SrPdGa (Pnma) by r2SCAN => atomic volume 22.3 A^3/atom
Th₂RuPtSb₄ (P4̄m2) by r2SCAN => atomic volume 24.5 A^3/atom
CeIr2Si2 (I4/mmm) by r2SCAN => atomic volume 17.0 A^3/atom; vs observed: volume = 17.00 Å³/atom (diffraction)
CsSrRh₄Ge₄ (P4/mmm) by r2SCAN => atomic volume 22.1 A^3/atom
CoRhO₃ (R3̄) by r2SCAN => atomic volume 9.5 A^3/atom
ZrOsGe (P-62m) by r2SCAN => atomic volume 16.6 A^3/atom
La₂HfSe₅ (Pbam) by r2SCAN => atomic volume 26.0 A^3/atom
Tl₂BaXeSe₂ (R3̄m) by r2SCAN+rVV10 => atomic volume 39.9 A^3/atom
PbHg2F6 (Immm) by r2SCAN => atomic volume 15.1 A^3/atom
MoTeO₆ (R3̄) by r2SCAN => atomic volume 12.1 A^3/atom
BaCu (P6₃/mmc) by r2SCAN => atomic volume 35.8 A^3/atom
LaRe₃B₂ (P6/mmm) by PBE => atomic volume 14.5 A^3/atom
RePt3 (P63/mmc) by r2SCAN => atomic volume 15.1 A^3/atom
CsRbSc₂O₄ (Pmma) by r2SCAN+rVV10 => atomic volume 15.2 A^3/atom
Sr₃Al₂O₅Cl₂ (I4/mmm) by r2SCAN+rVV10 => atomic volume 14.5 A^3/atom; vs observed: Sr3Al2O5Cl2 (P212121): volume = 17.43 Å³/atom (diffraction)
CaCeUO6 (P3m1) by PBEsol => atomic volume 12.9 A^3/atom
KCuZnS₂ (I4̄m2) by r2SCAN => atomic volume 20.0 A^3/atom
KCuZrS₃ (Cmcm) by r2SCAN => atomic volume 21.6 A^3/atom
AcPt (Cmcm) by PBE => atomic volume 28.1 A^3/atom
ZrOSe (P4/nmm) by optB86b-vdW => atomic volume 14.9 A^3/atom
LuYTi₄Ge₂ (Amm2) by r2SCAN => atomic volume 19.7 A^3/atom
YCo2Si2 (I4/mmm) by PBE => atomic volume 14.7 A^3/atom
LiBiCr₂O₈ (R3) by r2SCAN+rVV10 => atomic volume 15.1 A^3/atom
Mg2NiSi (P63/mmc) by r2SCAN => atomic volume 15.6 A^3/atom
NaTaTe2 (P31m) by r2SCAN+rVV10 => atomic volume 25.9 A^3/atom
cubic BaSnO₃ by r2SCAN+rVV10 => atomic volume 14.0 A^3/atom; vs observed: volume = 13.87 Å³/atom (diffraction)
Ce₂Os (I4/mmm) by PBE => atomic volume 21.4 A^3/atom
ZrGeSi (Cmcm), spin-unpolarized by r2SCAN => atomic volume 17.5 A^3/atom
Pt₂Cu (I4/mmm) by PBE => atomic volume 14.4 A^3/atom
Ir₂BeB₂ (P6₃/mmc) by r2SCAN => atomic volume 10.4 A^3/atom
K₂CoIrS₄ (C2/m), spin-unpolarized by r2SCAN+rVV10 => atomic volume 19.2 A^3/atom
Pd2CuAg5 (P4/mmm) by r2SCAN => atomic volume 15.9 A^3/atom